Calculated properties

Pb5SnS4Se2 [P-3m1], (10-10) surface, 7.3 Å film by SOGGA → electron affinity 4.08 eV
CaPtH4 [Immm], (001) slab, 10.2 Å thick by r²SCAN+rVV10+SOC → electron affinity 4.47 eV
CdS [Pmmn], (010) slab, 6.4 Å thick by r2SCAN → electron affinity 4.02 eV; vs experiment: CdS (P63mc): electron affinity 4.8 eV (single crystal, photoemission)
CdCl2-type CoCl2 [R-3m], sheet, 3 layers by mTASK → electron affinity 4.22 eV
ilmenite-type ZnGeO3, (10-11) slab, 12.4 Å thick by r²SCAN+D3(BJ) → electron affinity 4.89 eV
PbAl2ZrO6 [P-3m1], (10-10) slab, 6.0 Å thick by r²SCAN+rVV10 → electron affinity 3.06 eV
AgMnBr3 [C2/m], (110) slab, 11.5 Å thick by HISS → electron affinity 3.61 eV
LiNbO2 [R3m], (11-20) slab, 7.2 Å thick by HISS+SOC → electron affinity 2.35 eV
Cd2HgTe3, (100) film, ~14 Å thick ({11-20} of the parent hexagonal lattice), outermost Te replaced by S by r2SCAN → electron affinity 4.46 eV
CaHgI2 [R-3m], (11-20) slab, 6.6 Å thick by N12 → electron affinity 2.26 eV
Fr2ThI6 [P-3m1], (10-10) surface, 14.5 Å film by r²SCAN+D3(BJ)-ATM → electron affinity 2.28 eV
LiTlCl4 [C2/m], sheet, 2 layers by HISS → electron affinity 5.39 eV
LuCuSi [P63/mmc], (11-20) slab, 4.1 Å thick by HSE06 → electron affinity 3.60 eV
RuAsSe [P21/c], (100) slab, 11.2 Å thick by PBEsol → electron affinity 4.76 eV
BiInS3 [Pnma], (001) slab, 13.0 Å thick by PBEsol → electron affinity 4.34 eV
Na2ThAs2 [P-3m1], (10-11) slab, 13.7 Å thick by r²SCAN+SOC → electron affinity 4.20 eV
Hg3Zn2Te5 [C2], (100) surface, 10.0 Å film by HSE06 → electron affinity 3.82 eV
CuZnAs [P63mc], (11-20) slab, 8.2 Å thick by SCAN+rVV10 → electron affinity 4.28 eV
ScInN2 [P3m1], (11-20) slab, 3.6 Å thick by r2SCAN → electron affinity 2.99 eV
Ga2SeS, sheet by r2SCAN → electron affinity 3.55 eV
La2WN4 [Fddd], (001) surface, 9.8 Å film by HSE06 → electron affinity 3.35 eV
Cs2GeF2Cl4 [I4/mmm], (100) surface, 3.5 Å film by PBEsol → electron affinity 3.03 eV
NaBa2RuO6 [Fm-3m], (110) slab, 5.8 Å thick by r2SCAN → electron affinity 4.41 eV
CdZn3Se3Te [P3m1], (11-20) slab, 4.1 Å thick by HSE06 → electron affinity 3.01 eV